First-principles data

compound; space group; system; method; average volume per atom [Å³/atom]; lab value
CoPd3Si4; Pm, no. 6; (001) in-plane biaxial strain of +1.2%; GGA-PBEsol; 14; -
Na2MoO4; Fd-3m; -; GGA-PBEsol; 13; volume 13.50 Å³/atom (298 K, diffraction)
Si2GeO6; C2, no. 5; -; rigid-ion Morse (force field); 14; -
ZrPCl; P3m1, no. 156; (0001) in-plane biaxial strain of -1.2%; DFT-LDA; 22; -
cubic NaTaO3; Pm-3m; -; r²SCAN; 12; volume 12.15 Å³/atom (diffraction)
D019 Ni3Sn; -; -; GGA-PBE; 13; volume 12.89 Å³/atom (diffraction)
Si7C6Ge; R3m, no. 160; under 4 GPa pressure; GFN1-xTB (tight binding); 13; -
Si3C2Ge; I-4m2, no. 119; -; DFT-LDA; 13; -
YSc2N3; I4/mmm, no. 139; (001) in-plane biaxial strain of +1.6%; GGA-PBEsol; 13; -
HfNb2V3N6; P3m1, no. 156; ε_[11-20] = +2%, uniaxial; GGA-PBE; 10; -
Sn3HfO8; Pmmm, no. 47; -; MACE-MPA-0 (machine-learned potential); 13; -
PtCu2Al3; Fmm2, no. 42; under 3 GPa pressure; GGA-PBEsol; 14; -
fcc cobalt; -; ε_[111] = +1%, uniaxial; WC; 11; unstrained Co (Fm-3m): volume 11.13 Å³/atom (291 K, diffraction)
WMo5N6; C2/m, no. 12; -; PET-MAD-S 1.6 (machine-learned potential); 10; -
CuPt-ordered InGaAs2; R3m, no. 160; -; GGA-PBEsol; 25; -
L12-ordered CoNi3; -; -; r²SCAN; 11; -